Task: estimate the DFT-LDA result for Cu substituting for Zn in MgZnO2 (space group R-3m) (1 in 7).
Answer: M_tot per cell 1 μB and largest local magnetic moment (spin contribution) 0.590 μB

Task: estimate the GGA-PBEsol result for the (100) surface of WTiO4 (space group Pmma) (film thickness 3.9 Å).
Answer: E_surf 0.72 J/m^2

Q: What does PBE+D3(BJ) give for a neutral Se vacancy (site 3 of 3) in Ta2W2S5Se3 (space group Cm) (24-atom cell)?
A: The average outward breathing displacement of the defect's nearest neighbours is -0.144 Å and the largest displacement of a host atom is 0.199 Å.

Q: What does RPBE give for NaLaO2 (sodium lanthanum oxide) (space group I4_1/amd)?
A: The E_form is -2.58 eV per atom.

Q: What does r²SCAN give for a Mg substitutional on Li (Mg_Li) in LiH (lithium hydride) (space group Fm-3m) (1 out of 27)?
A: The calculated widest gap in the density of states around E_F is 3.628 eV and the calculated energy gap between occupied and unoccupied states is 0.000 eV.

Q: What does GGA-PBEsol give for S substituting for N (site 2 of 2) in ScAl5N6 (space group C2/m) (1 in 18) (remark: doubtful)?
A: The M_tot per cell is 0.219 μB and the largest local magnetic moment (spin contribution) is 0.055 μB.

Q: What does SevenNet-l3i5 (machine-learned potential) give for ScAlO3 (scandium orthoaluminate) (space group R-3c)?
A: The volume per atom is 9.7 Å³ per atom.
As measured, ScAlO3 (Pnma) has a volume of 9.30 Å³/atom (293 K, diffraction).

Task: estimate the HSE06@PBE result for a C substitutional on N (C_N) in GaBNP (space group P-6m2) (1 out of 9).
Answer: calculated widest gap in the density of states around E_F 0.651 eV, calculated energy gap between occupied and unoccupied states 0.651 eV, M_tot per cell 1 μB and largest local magnetic moment (spin contribution) 0.217 μB

Task: estimate the HSE06@PBE result for yellow-phase caesium lead iodide.
Answer: calculated bandgap energy 3.11 eV

Task: estimate the GGA-PBE result for a neutral missing La atom (v_La) (site 2 of 2) in La2HfWO8 (space group Pc) (24-atom host supercell).
Answer: average outward breathing displacement of the defect's nearest neighbours 0.170 Å and largest displacement of a host atom 0.557 Å

Task: estimate the GGA-PBEsol result for the (100) surface of Al5P2As3 (space group Imm2) (film thickness 7.9 Å).
Answer: electron affinity (EA) 4.36 eV

Q: What does GGA-PBEsol give for chalcopyrite silver gallium ditelluride?
A: The volume per atom is 29.8 Å³ per atom.
When it is measured, the volume is 29.51 Å³/atom (diffraction).

Task: estimate the WC result for AuPdSn2 (space group P-3m1).
Answer: calculated bandgap energy 0.00 eV

Task: estimate the GGA-PBE result for a (101) film of BaZn2As2 (about 8 Å thick (on the ordered crystal's own axes), with Bi for the outermost As).
Answer: WF 3.55 eV

Task: estimate the r2SCAN+D3(BJ) result for a nanosheet of 4H-cadmium(II) iodide (3-layer stack).
Answer: cleaving energy 0.20 J/m^2

Q: What does MS2 give for the (11-20) surface of GeSi3 (space group R3m) (hydrogen-terminated film, 5.8 Å thick)?
A: The valence band maximum below the vacuum level is 5.13 eV.

Task: estimate the GGA-PBE result for GaIn2H9 (space group P-3m1).
Answer: calculated bandgap energy 0.00 eV

Q: What does SevenNet-l3i5 (machine-learned potential) give for the (11-20) surface of NaSnS2 (space group R-3m) (film thickness 3.8 Å)?
A: The E_surf is 0.17 J/m^2.

Task: estimate the HSE06@PBE result for LiSbSe2 (space group P2_1/m) (remark: doubtful: the step to a band edge, which was taken from another method's bands, may not hold here).
Answer: calculated bandgap energy 0.41 eV

Task: estimate the Stillinger-Weber (force field) result for Cd4HgTe5 (space group R3m) (remark: without LO-TO splitting).
Answer: ω_max(Γ) 203 1/cm

Q: What does GGA-PBE give for the (10-10) surface of Sn2CGe (space group P63mc) (6.8 Å film)?
A: The WF is 4.45 eV.

Q: What does BLYP give for the (010) surface of Fe5Co (space group Cmmm) (film thickness 17.9 Å)?
A: The WF is 4.26 eV.

Task: estimate the GGA-PBE result for Mn2IrPt (space group C2/m) (remark: not the ground state; doubtful: it includes the strain energy of another functional's geometry).
Answer: E_form -0.13 eV per atom

Task: estimate the GGA-PBEsol result for the (11-20) surface of NiFe (space group R-3m) (film thickness 8.7 Å).
Answer: E_surf 2.63 J/m^2